Calculated properties

PBEsol gives a neutral Sb-on-In antisite (site 1 of 4) in In4Al2As3Sb3 (P3m1) (36-atom cell) a mean outward shift of the defect site's first shell of neighbours of 0.117 Å and a largest shift of a host atom of 0.132 Å.
TPSS gives a substitutional S impurity at the P site (S_P) in o-RuZrP (on 1 of 8 sublattice sites) a density of states within about 0.4 eV of the Fermi level of 0.525 states/eV per atom.
PBEsol predicts that a (11-20)-oriented surface of MoZrN2 (P-6m2) (thickness t = 8.8 Å) has a work function of 3.8 eV.
PBE predicts that the (010) surface of AgCuGeSe3 (Cm) (4.1 Å film) has an ionization potential of 5.0 eV.
PBEsol gives the (100) surface of SrZnNF (P4/nmm) (7.3 Å film) a surface energy of 0.6 J/m².
LAK gives a substitutional Pd impurity at the Au site (Pd_Au) (next to 10 Au and 2 Sn) in SnAu5 (R32) (dopant: Pd, 20%) a density of states within about 0.4 eV of the Fermi level of 0.309 states/eV per atom.
PBEsol gives CdCl2 (R-3m) a calculated band gap of 3.3 eV. In experiments on CdCl2 (R-3m), the band gap is 6.4 eV (single crystal, near-normal-incidence reflectance).
rVV10 predicts that ordered Bi2S1.5Se1.5 (Pm) has a mean electron mass of 0.57 electron masses.
LDA predicts that a (10-10)-oriented surface of B4 ZnO (thickness t = 8.5 Å) has an electron affinity of 5.2 eV. In experiments on it, the electron affinity is 4.6 eV (single crystal, (10-10) face, sputtered and annealed, extrapolated to time zero after annealing, ARUPS).
PBE predicts that SnTiSrBaO6 (Pmmm) has a calculated band gap of 2.4 eV.
PBE predicts that the (10-10) surface of In3Al3P3Sb2As (P31m) (6.3 Å film) has an electron affinity of 4.5 eV.
LDA predicts that 2H-Si has a calculated band gap of 0.3 eV. Experimentally, it has a band gap of 1.2 eV (4-layer polytype, optical transmission).
B3LYP gives a neutral C vacancy in CaC2 (I4/mmm) (48-atom cell) a calculated gap between filled and empty levels of 0.000 eV, a net spin moment of the cell of 2.002 μB and a largest spin moment on one atom of 0.852 μB.
PBEsol predicts that Al substituting for Sn (site 1 of 3) in Sn3GeO8 (Pmmm) (1 in 6) has a calculated widest gap near the Fermi level of 1.202 eV and a calculated gap between filled and empty levels of 0.000 eV.
LDA gives ScSbSe2Te (R3m) a volume of 26 Å³ per atom.
PBE gives the (100) surface of HfZr2N3 (P21/m) (5.6 Å film) a density of states within about 0.2 eV of the Fermi level of 0.458 states/eV per atom.
PBEsol gives a substitutional S impurity at the C site (S_C) (site 1 of 3) in Zr3C2N (P-31m) (on 1 of 12 sublattice sites) a substitution energy of -1.2 eV.
PBE gives a (010)-oriented surface of MoGeSi (Cmmm) (thickness t = 16.2 Å) a mean distance to the nearest neighbour of 2.600 Å, a distance between the film's outermost nuclei of 15.29 Å and a shortest distance between two atoms of 2.416 Å.
PBE predicts that B4P3N (P-43m) (remark: doubtful) has a static permittivity of 10.
LDA gives a (010)-oriented surface of ordered Sn0.5Si0.5O2 (Cmmm) (thickness t = 13.0 Å) (remark: doubtful: it includes the strain energy of another functional's geometry) a surface energy of 1.5 J/m².
PBE gives ordered Hf0.5Zr0.5O2 (I41/a) a volume of 11 Å³ per atom.
LDA gives HfGeSi2N4O2 (P1) a hole mass (harmonic mean over directions) of 2.148 m_e and an energy of mixing from GeSiN2O and HfSiN2O in the Cc structure of 36.62 meV/atom.
PBE predicts that Mo3In (Fm-3m) has a density of 9.863 g/cm³, a mean distance to the nearest neighbour of 2.803 Å, a lattice constant a of 6.473 Å, a mean distance from Mo to its 8 nearest neighbours of 2.803 Å and a mean distance from In to its 8 nearest neighbours of 2.803 Å.
LDA gives a (11-20)-oriented surface of ordered Sc0.5Al0.5N (P3m1) (thickness t = 6.7 Å) an ionization potential of 4.7 eV.